Q: What does PET-OMAD-S (machine-learned potential) give for Hf2Rh3Zn3 in P4mm (+1% biaxial strain in the (001) plane)?
A: The V/N is 15.4 Å^3/atom.

Q: What does PBEsol give for CdMgSSe in P3m1?
A: The V/N is 25.4 Å^3/atom.

Task: estimate the vdW-DF-cx result for rhombohedral perovskite LAO.
Answer: V/N 11.0 Å^3/atom
Experiment gives it a volume of 11.05 Å³/atom (diffraction).

Task: estimate the PBEsol result for WIrO₆ in P4/mmm, No. 123 ([001] axis strained uniaxially by +1.2%).
Answer: V/N 13.6 Å^3/atom

Q: What does LDA give for SnGe₁₃ in Cm, No. 8 (-3% isotropic strain within the (010) plane)?
A: The V/N is 21.6 Å^3/atom.

Q: What does r²SCAN give for ordered CdS₀.₅Se₀.₅ in Cm, No. 8 (ordered, space group Cm, 56% unlike pairs)?
A: The V/N is 27.1 Å^3/atom.

Task: estimate the MACE-MPA-0 (machine-learned potential) result for Ge₇C in Amm2, No. 38.
Answer: V/N 20.2 Å^3/atom

Q: What does optB88-vdW give for wurtzite tin carbide?
A: The V/N is 16.8 Å^3/atom.